Computed values

DFT-PBEsol gives GeSi₅C₆ (Cm, monoclinic) a theoretical E_g of 1.24 eV.

hybrid DFT (HSE06) predicts that Ta₂O₅ (Cmmm, orthorhombic) has a theoretical E_g of 3.57 eV. When Ta2O5 (Amm2) is measured, the band gap is 4.0 eV (powder, diffuse reflectance).

DFT (LDA) gives InGa₂N₃ (Cmc2₁, orthorhombic) (-1.5% strain along the [100] axis, no transverse cell relaxation) a theoretical E_g of 0.98 eV.

DFT-PBEsol gives MgGaScO₄ (Imma, orthorhombic) (using the MgGaAlO₄ cell parameters) a theoretical E_g of 3.91 eV.

HSE06@PBE gives Li₂CO₃ (C2/m, monoclinic) a theoretical E_g of 6.58 eV. In the lab, Li2CO3 (C2/c) shows an optical gap of 7.5 eV (roughly, between 7.1 and 7.6 eV by the onset's assumed shape, at 295 K, by reflection electron energy loss spectroscopy).

SCAN gives Ga₂AlP₃ (Cm, monoclinic) (39% unlike-species pairs, Cm ordering) a theoretical E_g of 1.82 eV.

PBE+D3(BJ) gives HfSnSSe₃ (P3m1, trigonal) ((0001) in-plane biaxial strain of +3%) a theoretical E_g of 0.47 eV.

GW (G₀W₀@PBE) gives 3R-MoS2 (R3m) (-1.5% biaxial strain in the (0001) plane) a theoretical E_g of 1.19 eV.